DFT (r2SCAN) gives PtNi₆Au (P4/mmm, No. 123) (-2.25% equibiaxial strain in (001)) a net magnetic moment of 0.59 μB per atom.
MS-B86bl predicts that MnCo3Pt2Ni2 (P-4m2) has a net magnetic moment of 1.41 μB per atom.
DFT-PBEsol predicts that B2 FeAl (+3% shear deformation between [001] and [110]) has a net magnetic moment of 0.34 μB per atom.
HSE06+D3(BJ) gives V3ReS6Se2 (Imm2) a net magnetic moment of 0.17 μB per atom.
DFT (LDA) predicts that Fe₄Co₂PdNi (P4mm, No. 99) (external pressure of 4 GPa) has a net magnetic moment of 1.88 μB per atom.
rev-vdW-DF2 predicts that CeZnIn (P6₃/mmc, No. 194) has a net magnetic moment of 0.26 μB per atom.
hybrid DFT (HSE06) gives Sr₃LaTa₂Fe₂O₁₂ (P1, No. 1) (alternating spin-up and spin-down (001) planes) a net magnetic moment of 0.00 μB per atom.
PBEsol+U predicts that Sr₃MgFe₂O₉ (P3̄m1, No. 164) (-4.5% equibiaxial strain in (0001)) has a net magnetic moment of 0.00 μB per atom.
DFT (r2SCAN) gives BaCrF₆ (R3̄m, No. 166) (alternating spin-up and spin-down (0001) planes) a net magnetic moment of 0.00 μB per atom.
LDA+U gives GdAu₂Mg (Fm3̄m, No. 225) (using the GdAu₂Li cell parameters) a net magnetic moment of 1.82 μB per atom.
hybrid DFT (HSE06) predicts that Cr₂Te₂BrI (Pmm2, No. 25) (alternating spin-up and spin-down (010) planes) has a net magnetic moment of 0.02 μB per atom.
DFT (LDA) predicts that NpCo₂ (R3̄m, No. 166) has a net magnetic moment of 0.00 μB per atom.
LDA+U+SOC predicts that ZnGd₃O (R3̄m, No. 166) has a net magnetic moment of 0.00 μB per atom.
revTPSS gives BaIrSiO₆ (P312, No. 149) a net magnetic moment of 0.28 μB per atom.
DFT-PBEsol gives LaCu2O4 (I41/a) a net magnetic moment of 0.12 μB per atom.
SOGGA gives MnAlGe (Pmmn, No. 59) (↑↓↑↓ spin order) a net magnetic moment of 0.00 μB per atom. As measured, MnAlGe (P4/nmm) has a net moment of 0.567 μB/atom (extrapolated to 0 K, by magnetisation measurements, on a single crystal).
DFT (LDA) predicts that Cr₂Ga₂SeS₅ (Cm, No. 8) (alternating spin-up and spin-down (001) planes) has a net magnetic moment of 0.00 μB per atom.
DFT-PBEsol gives SmAuGe (Cmc21) (-1% biaxial strain in the (0001) plane) a net magnetic moment of 0.00 μB per atom.
DFT (r2SCAN) predicts that Co₆CuAu (P2/m, No. 10) has a net magnetic moment of 1.39 μB per atom.
DFT (r2SCAN) predicts that NaBaVF6 (P312) (-1% biaxial strain in the (0001) plane) has a net magnetic moment of 0.22 μB per atom.
DFT-PBEsol gives EuNiSi₃ (I4mm, No. 107) (using the EuNiGe₃ cell parameters) a net magnetic moment of 1.33 μB per atom.
DFT (r2SCAN) predicts that CrPd₃Rh₅ (Imm2, No. 44) (remark: doubtful) has a net magnetic moment of 0.11 μB per atom.
hybrid DFT (HSE06) gives VTi₃S₄Te₄ (P3m1, No. 156) (using the VSn₃S₄Te₄ cell parameters) a net magnetic moment of 0.14 μB per atom.
DFT (r2SCAN) predicts that TaTi₂Se₆ (C2/m, No. 12) (using the TaSn₂Se₆ cell parameters) has a net magnetic moment of 0.09 μB per atom.